Simulation summary

- W₅Ge₃ (I4/mcm, #140): PW91 computed band gap 0.00 eV
- Hg₃SeTe₂ (P3m1, #156), uniaxial strain ε = -2.4% along [0001]: LDA volume 31.7 Å³/atom
- Sc₃Al₂InN₆ (C2/m, #12): MACE-MPA-0 (machine-learned potential) (remark: without LO-TO splitting) highest zone-center phonon frequency 580 cm-1
- Ag₄Cu₅Sn₂Sb (Cm, #8): PET-MAD-S 1.6 (machine-learned potential) (remark: doubtful: it relaxed to a cell whose proportions differ from the given one's by over 8%) lowest optical phonon at the zone centre (negative if imaginary) 22.74 cm⁻¹
- NbMo₂CrN₄ (P2/m, #10), -1.5% biaxial strain parallel to (100): MACE-MPA-0 (machine-learned potential) energy relative to the unstrained cell 9.512 meV/atom, mean in-plane stress, positive in tension -10.49 GPa
- Ge₃C (P4̄m2, #115): r2SCAN formation energy 0.52 eV/atom
- PdNi₃SiGe₃ (Pm, #6), uniaxial strain ε = +2.4% along [100]: LDA (remark: doubtful) energy relative to the unstrained cell 3.792 meV/atom
- Zn₅STe₄ (R3m, #160): PBEsol hole mass (harmonic mean over directions) 0.194 m_e
- AlGa2N3 (Cc): PET-OMat-S (machine-learned potential) volume 11.4 Å³/atom
- cubic HfO₂, at 3 GPa: PBEsol mean electron effective mass 0.81 m_e
- Sc₂InGaSe₆ (R3, #146): LDA computed band gap 0.90 eV
- HfZr3Se8 (P-43m), at 1 GPa: GFN1-xTB (tight binding) volume 23.3 Å³/atom
- Sn₂Pt₂S₇Se (P3m1, #156): PET-OMAD-S+D3(BJ) (machine-learned potential) (remark: doubtful: it relaxed to a cell whose proportions differ from the given one's by over 8%; without LO-TO splitting) highest zone-center phonon frequency 336 cm-1
- PdNi₃ (Cmmm, #65), [001] axis strained by +1%, remaining dimensions unchanged: PBE net magnetic moment 0.59 μB/atom; vs lab value: unstrained Ni0.75Pd0.25 (alloy, Fm-3m): saturation moment per atom = 0.59 μB
- In2GaAl2N5 (R3m): PBEsol hole mass (harmonic mean over directions) 0.358 m_e
- BaPbZrNbO₆ (Pmm2, #25): PBE volume 14.4 Å³/atom
- YNi₂Si₂ (I4/mmm, #139): PBEsol volume 14.6 Å³/atom; vs lab value: volume = 14.97 Å³/atom (diffraction)
- TaW (Cmmm, #65): MACE-MPA-0 (machine-learned potential) energy relative to the Amm2 structure 4.60 meV/atom
- Sc2Ge2S5 (P-3m1): LDA bulk modulus 54 GPa
- HfZrO₄ (P2₁/c, #14): PBE (remark: doubtful: it includes the strain energy of another functional's geometry) formation energy -3.47 eV/atom
- Na2As2SnS6 (P-3): LDA (remark: doubtful: it includes the strain energy of another functional's geometry) formation energy -0.63 eV/atom
- CuGaTe₂ (R3̄m, #166): PBEsol density of states within about 0.2 eV of the Fermi level 0.576 states/eV per atom, mean Fermi velocity 7.448 10⁵ m/s
- Ga₃AlAs₄ (P3m1, #156), +0.5% biaxial strain parallel to (0001): PBEsol lattice constant a 4.031 Å, lattice constant c 26.35 Å, density 4.798 g/cm³, mean distance to the nearest neighbour 2.468 Å, shortest distance from Al to its first shell of neighbours 2.464 Å, longest distance from Al to its first shell of neighbours 2.470 Å
- K₄BiAsCl₁₂ (R3̄m, #166): MACE-MPA-0 (machine-learned potential) volume 31.9 Å³/atom
- CuCrS2 (R-3m): PET-OMat-S (machine-learned potential) shear modulus (Hill average) 22.21 GPa, Young's modulus (Hill average) 60.75 GPa, elastic constant C11 99.51 GPa, elastic constant C12 35.65 GPa, elastic constant C13 58.82 GPa, elastic constant C33 263.6 GPa
- ZrMoN₂ (P6̄m2, #187): PBE volume 12.9 Å³/atom
- YGa₃ (Pm3̄m, #221): r2SCAN density of states within about 0.2 eV of the Fermi level 0.380 states/eV per atom, shear modulus (Hill average) 42.55 GPa, Young's modulus (Hill average) 107.0 GPa, elastic constant C11 132.2 GPa, elastic constant C12 44.03 GPa, elastic constant C44 41.57 GPa
- zincblende BP: WC computed band gap 1.15 eV; vs lab value: band gap = 2.0 eV (adamantine, 300 K)
- Y₃Pd₄ (R3̄, #148): PET-OMat-S (machine-learned potential) formation energy -0.92 eV/atom; vs lab value: formation enthalpy = -650 kJ/mol (give or take 0.038, by direct-synthesis calorimetry)
- ScGaZnO₄ (R3m, #160), lattice fixed to that of InGaZnO₄: PBE mean distance to the nearest neighbour 2.013 Å, mean distance from the Sc site to its 6 nearest neighbours 2.183 Å
- SnGeSi₄N₈ (Pm, #6), +0.8% biaxial strain parallel to (001): PBE hole mass (harmonic mean over directions) 1.329 m_e, energy relative to the unstrained cell 1.398 meV/atom, mean in-plane stress, positive in tension 2.529 GPa
- Ti₂Ta₂Si₃Ge (Pmm2, #25): PET-OMat-S (machine-learned potential) shear modulus (Hill average) 57.60 GPa, Young's modulus (Hill average) 152.2 GPa, Poisson's ratio (Hill average) 0.321, longitudinal speed of sound in a polycrystal 5.213 km/s, transverse speed of sound in a polycrystal 2.676 km/s, elastic Debye temperature 355.2 K